First-principles data

compound, space group, system, functional, remark, result, lab value
YCuAu2, P4/mmm, -, PET-OMAD-S (machine-learned potential), -, elastic constant C44 25.53 GPa; Poisson's ratio (Hill average) 0.409; longitudinal speed of sound in a polycrystal 3.284 km/s; transverse speed of sound in a polycrystal 1.289 km/s; elastic Debye temperature 164.8 K, -
cubic SnCuGe, F4̄3m, -, DFT-r2SCAN, -, bulk modulus 83 GPa, -
trigonal Mg₃ZnGe₂O₈, P3̄m1, -, DFT-HSE06, -, theoretical band gap 4.8 eV, -
tetragonal NaCuS, P4/nmm, -, DFT-PBEsol, -, lowest optical phonon at the zone centre (negative if imaginary) 90.36 cm⁻¹, -
MoSnPb, Ima2, -, DFT (LDA), -, density of states within about 0.4 eV of the Fermi level 0.480 states/eV per atom; highest zone-centre vibration of the computed cell 211.5 cm⁻¹; energy of mixing from MoSn2 and MoPb2 in the I4/mcm structure 7.121 meV/atom, -
rhombohedral C₅N₄, R3c, at 1.5 GPa, LC-ωPBE, -, theoretical band gap 13.3 eV, -
rhombohedral Zn₆SeTe₅, R3, -, DFT-PBEsol, -, electron effective mass 0.10 m_e, -
SrGeV2O8, C2/m, -, CHGNet 0.3.0 (machine-learned potential), -, bulk modulus 41 GPa, -
wurtzite ZnO, P63mc, +3% shear strain between [1-100] and [11-20], PET-OMat-S (machine-learned potential), without LO-TO splitting, highest zone-center phonon 513 cm-1, "unstrained ZnO (P63mc): highest zone-centre phonon 551.7 cm⁻¹ (single crystal, 10 K, inelastic neutron scattering)"
monoclinic CaO₂, C2/c, -, DFT-PBEsol, -, volume 12 Å³/atom, -
CsBaF3, R3c, -, DFT-r2SCAN, doubtful, hole mass (harmonic mean over directions) 2.188 m_e, -
hexagonal Ta₂MoN₃, P6̄2c, -, PET-OMat-S (machine-learned potential), -, bulk modulus 305 GPa, -
triclinic YSc₅WO₁₂, P1, -2% biaxial strain in the (001) plane, PET-OMAD-S (machine-learned potential), -, "energy relative to the unstrained cell 8.475 meV/atom; mean in-plane stress, positive in tension -5.999 GPa", -
orthorhombic Ca₂TiO₄, Pbam, -, SevenNet-0 (machine-learned potential), -, bulk modulus 128 GPa, -
trigonal GaInAsSb, P3m1, +0.75% biaxial strain in the (11-20) plane, PBE0+SOC, -, "energy relative to the unstrained cell 1.332 meV/atom; mean in-plane stress, positive in tension 0.953 GPa", -
tetragonal CsInTe₂, I4̄m2, -, DFT-r2SCAN, -, lowest optical phonon at the zone centre (negative if imaginary) 46.93 cm⁻¹, -
tetragonal MgZrGa₆, P4/mmm, -, DFT-PBEsol, -, bulk modulus 81 GPa, -
monoclinic Cu₄SnPbS₆, Cm, -, PET-OMat-S (machine-learned potential), -, shear modulus (Hill average) 19.91 GPa; Young's modulus (Hill average) 53.84 GPa; Poisson's ratio (Hill average) 0.352; longitudinal speed of sound in a polycrystal 4.140 km/s; transverse speed of sound in a polycrystal 1.979 km/s; elastic Debye temperature 240.1 K, -
TlPS2Se2, P1, on the lattice of InPS2Se2, DFT-HSE06, -, theoretical band gap 2.1 eV, -
rhombohedral GeSi₃, R3̄, -, SG4, -, volume 18 Å³/atom, -
1T-SnSe₂, P3̄m1, -, r2SCAN+rVV10, -, volume 26 Å³/atom, volume 25.73 Å³/atom (diffraction)
GaAl4As3Sb2, R3m, -, DFT-HSE06, -, theoretical smallest direct gap 1.218 eV, -
cubic LiScNiSn, F4̄3m, -, rVV10, -, elastic constant C44 77.26 GPa; Poisson's ratio (Hill average) 0.222; longitudinal speed of sound in a polycrystal 5.367 km/s; transverse speed of sound in a polycrystal 3.210 km/s; elastic Debye temperature 419.5 K, -
trigonal CdZnSSe, P3m1, -, DFT-HSE06, -, theoretical smallest direct gap 1.887 eV, "Cd0.5Zn0.5S0.5Se0.5 (wurtzite, P63mc): band gap 2.43 eV (film, 300 K, optical transmission)"